Simulation summary

Task: estimate the rMS-RPBEl result for I substituting for Se in Y8SiSe3S4 (R-3m) (1 in 6) (remark: doubtful: it includes the strain energy of another functional's geometry).
Answer: substitution energy 2.57 eV

Q: What does DFT (PBEsol) give for CaMg₅AlGa (C2/c, no. 15)?
A: The density of states within about 0.4 eV of the Fermi level is 0.388 states/eV per atom.

Task: estimate the DFT-LDA result for the neutral Pb vacancy (site 1 of 3) in Pb₄Sn₄Se₃Te₅ (Cm, no. 8) (32 atoms per supercell, pure elements as reference).
Answer: formation energy 1.41 eV

Task: estimate the DFT (r2SCAN) result for neutral antisite Na on the Ba sublattice in NaBa₄B₃N₆ (Im3̄m, no. 229) (supercell size: 28 atoms).
Answer: mean outward shift of the defect site's first shell of neighbours 0.032 Å and largest shift of a host atom 0.161 Å

Task: estimate the DFT (PBEsol) result for a neutral Sr interstitial in Ba₅Sr₄ (I4/mmm, no. 139) (27-atom supercell, Ba-rich conditions).
Answer: formation energy 1.94 eV

Q: What does rVV10 give for a Pb dopant on an In site in InSnGaF₆ (P3, no. 143) (16.7% Pb doping)?
A: The calculated widest gap near the Fermi level is 2.703 eV and the calculated gap between filled and empty levels is 0.000 eV.

Q: What does PBEsol+SOC give for the (100) surface plane of GdNi₄As₂ (P4₂/mnm, no. 136) (thickness t = 7.2 Å)?
A: The net magnetic moment is 1.10 μB/atom.

As measured, bulk GeP (C2/m) has a band gap of 0.9 eV.
Task: estimate the r2SCAN+D3(BJ) result for a free-standing 2D crystal of germanium phosphide (P3̄m1, no. 164) (1 ML).
Answer: calculated band gap 1.58 eV

Task: estimate the DFT (r2SCAN) result for a Hg dopant on an Al site (7-fold site) in Sr₃Au₂Al₇ (C2/m, no. 12) (sublattice concentration 1/21).
Answer: density of states within about 0.4 eV of the Fermi level 0.395 states/eV per atom

Q: What does GAM give for a Sb dopant on a S site (site 2 of 2) in 3R-molybdenum disulfide (R3m, no. 160) (sublattice concentration 1/32)?
A: The calculated widest gap near the Fermi level is 0.842 eV and the calculated gap between filled and empty levels is 0.000 eV.

Q: What does DFT (PBEsol) give for BaIrRhCu (R3m, no. 160)?
A: The formation energy is -0.05 eV/atom.

Q: What does DFT (PBEsol) give for a Ti dopant on a Nb site (site 1 of 3) in Nb₅Mo (P4/mmm, no. 123) (sublattice concentration 1/20)?
A: The substitution energy is 0.18 eV.